Ba5Nb4O15 [P-3m1], substitutional Sc on the Nb site (Sc(Nb)) (3-fold site), 1 out of 4
functional: SCAN+rVV10
theoretical widest band gap in the vicinity of the Fermi level: 1.622 eV
theoretical energy gap between occupied and unoccupied states: 0.234 eV
experimental value: undoped Ba5Nb4O15 (P-3m1): band gap 3.91 eV (powder, diffuse reflectance onset)